| Compound | Symmetry | Method | Formation energy from the elements [eV per atom] | experiment |
|---|---|---|---|---|
| Mg3Pt2Al | No. 227 | PET-OMat-S (machine-learned potential) | -0.81 | - |
| SnC3Si12 | P3m1 | DFT-PBEsol | 0.29 | - |
| TaNbC2 | No. 123 | r2SCAN+D3(BJ) | -0.73 | - |
| CdZn3O4 | No. 6 | DFT-PBEsol | -1.35 | - |
| ZrTiSi2 | Pmc21 | DFT-PBE | -0.82 | - |
| LaScNb2O8 | No. 82 | vdW-DF | -3.27 | - |
| Mg3ZnSnSiO8 | R3m | DFT-r2SCAN | -2.51 | - |
| Zr2CN | No. 12 | MACE-MPA-0 (machine-learned potential) | -1.25 | - |
| BTaO4 | No. 141 | DFT-PBE | -2.69 | - |
| Cd9ZnHg2S12 | Cm | DFT-PBEsol | -0.56 | - |
| Bi2O2Te | No. 139 | MACE-MPA-0 (machine-learned potential) | -1.04 | - |
| ScGaAlN3 | P3m1 | rSCAN | -1.35 | - |
| Sr4Zr2SnPbO12 | No. 83 | SevenNet-0 (machine-learned potential) | -2.62 | - |
| Ti2PtNiSi4 | No. 6 | RPBE | -0.47 | - |
| TaNbRe2Si8 | No. 2 | DFT-PBE | -0.41 | - |
| La2Zr2O7 | No. 227 | DFT-PBE | -3.51 | formation enthalpy -4102 kJ/mol (powder, 298 K, high-temperature oxide melt drop solution calorimetry) |